Calculated properties

PET-MAD-S 1.6 (machine-learned potential) run on lead pyrovanadate (Fd-3m, no. 227) (remark: without LO-TO splitting) finished: highest Γ-point phonon frequency = 650 cm-1
GFN1-xTB (tight binding) run on 2H-silicon carbide, -2% biaxial strain in the (11-20) plane (remark: without LO-TO splitting) finished: highest Γ-point phonon frequency = 760 cm-1; vs observed: unstrained SiC (3-layer polytype, F-43m): highest zone-centre phonon = 795 cm⁻¹ (Raman)
PBEsol run on hexagonal cadmium telluride (remark: without LO-TO splitting) finished: highest Γ-point phonon frequency = 145 cm-1; vs observed: CdTe (F-43m): highest zone-centre phonon = 141 cm⁻¹ (Raman scattering)
PET-OMAD-S (machine-learned potential) run on zinc silicon nitride (R3m, no. 160) (remark: without LO-TO splitting) finished: highest Γ-point phonon frequency = 1004 cm-1
MACE-MPA-0 (machine-learned potential) run on Mg2Cd3HgTe6 (Cm) (remark: without LO-TO splitting) finished: highest Γ-point phonon frequency = 234 cm-1
PBEsol run on zirconium monosilicide (Cmmm, no. 65) (remark: without LO-TO splitting) finished: highest Γ-point phonon frequency = 329 cm-1
PBE run on antifluorite sodium sulphide (Fm-3m, no. 225) (remark: without LO-TO splitting) finished: highest Γ-point phonon frequency = 199 cm-1
Stillinger-Weber (force field) run on HgCdSe2 (P3m1), +3% shear strain between [1-100] and [0001] (remark: without LO-TO splitting) finished: highest Γ-point phonon frequency = 249 cm-1
PBE+rVV10L run on AgI (Fm-3m) (remark: without LO-TO splitting) finished: highest Γ-point phonon frequency = 62 cm-1; vs observed: AgI (P63mc): highest zone-centre phonon = 112 cm⁻¹ (nanostructure, Raman scattering)
EAM (force field) run on D022 tantalum trialuminide, -1% uniaxial strain along [110] (remark: without LO-TO splitting) finished: highest Γ-point phonon frequency = 290 cm-1
PBE run on BaAl2HfO6 (P4/mmm) (remark: without LO-TO splitting) finished: highest Γ-point phonon frequency = 857 cm-1
MACE-MPA-0 (machine-learned potential) run on RbBiRu2O6 (P4/mmm) (remark: without LO-TO splitting) finished: highest Γ-point phonon frequency = 700 cm-1
SevenNet-0 (machine-learned potential) run on In4C3 (R-3m, no. 166) (remark: without LO-TO splitting) finished: highest Γ-point phonon frequency = 565 cm-1
SevenNet-l3i5 (machine-learned potential) run on RbLiTa2O6 (R32) (remark: without LO-TO splitting) finished: highest Γ-point phonon frequency = 884 cm-1
r2SCAN run on Al2SeS, sheet, -2% biaxial strain in its plane (remark: without LO-TO splitting) finished: highest Γ-point phonon frequency = 492 cm-1
CHGNet 0.3.0 (machine-learned potential) run on alpha-diplatinum silicide, +1.2% uniaxial strain along [100] (remark: without LO-TO splitting) finished: highest Γ-point phonon frequency = 212 cm-1